Simulation summary

1. MgFe₆Ge₆ (P6/mmm): r2SCAN (remark: doubtful) mean atomic volume 14 A^3/atom; vs experiment: volume = 13.76 Å³/atom (diffraction)
2. Ti₂Mo₂Ru (I4/mmm), Sc(Ti) center, 1 in every 10 substituted: r2SCAN substitutional energy 0.7 eV
3. Rh₅Ge₂Si(1 0 0) surface (Pbam), 10.7 Å thick film: r²SCAN+D3(BJ) electronic DOS in a window of about ±0.2 eV centered on the Fermi energy 0.643 states/eV per atom
4. kyanite (Al₂SiO₅), Cd(Al) center (site 2 of 4), 1 in every 8 substituted: PBEsol total magnetic moment per cell 0.999 μ_B, highest spin magnetic moment among all atomic sites 0.272 μ_B
5. CaMn₂As₂ (P3̄m1), P(As) center, 1 in every 12 substituted: LDA total magnetic moment per cell 0.002 μ_B, highest spin magnetic moment among all atomic sites 4.209 μ_B
6. Sc₆O (P3̄1m): WC electronic DOS in a window of about ±0.4 eV centered on the Fermi energy 1.436 states/eV per atom
7. Zr₄GeC₂S(112̄0) surface (P6̄m2), 5.0 Å thick film: r2SCAN E_surf 2.1 J m⁻²
8. TiAl5 (C2/m): r2SCAN mean atomic volume 16 A^3/atom
9. Bi₂Sb₄S₄Te₅ (Cm), two-dimensional structure, 1L: r²SCAN+rVV10 hole effective mass (harmonic mean over directions) 0.297 m0
10. CsSbCl₆ (R3̄), Va(Cl) (q = 0) center, supercell of 32 atoms: PBEsol total magnetic moment per cell 1 μ_B, highest spin magnetic moment among all atomic sites 0.145 μ_B
11. RhPd2 (I4/mmm): r2SCAN a-axis length 2.736 Å, c lattice constant 11.78 Å
12. ordered CuGaTe₁.₅S₀.₅ (C2): r2SCAN volumetric mass density 5.677 g/cm^3, avg. NN distance rNN 2.414 Å, a-axis length 12.95 Å, b 5.865 Å, c lattice constant 5.849 Å, conventional unit-cell parameter β 116.2 deg
13. CaLaZnIn (F-43m), Pb substituting for In, 1 in 8: r²SCAN+SOC (remark: doubtful: it includes the strain energy of another functional's geometry) substitutional energy -0.3 eV
14. NaIBr2 (P63/mmc), Te substituting for Br, 1 in 16: r2SCAN substitutional energy 1.8 eV
15. Y₈Zn₂In(1 1 0) surface (C2/m), 14.4 Å thick film: HSE06 electronic DOS in a window of about ±0.2 eV centered on the Fermi energy 0.784 states/eV per atom
16. HfNbMo₂N₄ (P3m1), W(Nb) center, 1 in every 4 substituted: r2SCAN electronic DOS in a window of about ±0.4 eV centered on the Fermi energy 0.474 states/eV per atom